First-principles data

## tetragonal Ge2 O4 V1 [P4<sub>2</sub>/mbc]
PBE+U results
a-axis lattice constant: 8.174 Å
unit-cell edge length c: 5.884 Å

## β-FeB [Pnma], +0.75% uniaxial strain along [010]
DFT (PBE) results
a-axis lattice constant: 5.390 Å
lattice parameter b: 2.967 Å
unit-cell edge length c: 3.989 Å
volumetric mass density: 6.939 g/cm3
average distance from each atom to its closest neighbor: 1.965 Å
shortest center-to-vertex distance in the B coordination polyhedron: 1.799 Å
measured: FeB (Pnma): a = 5.501, b = 2.948, c = 4.06 Å (powder X-ray diffraction, on the paper's own axes); unstrained FeB (orthorhombic, Pnma): density = 6.73 g/cm³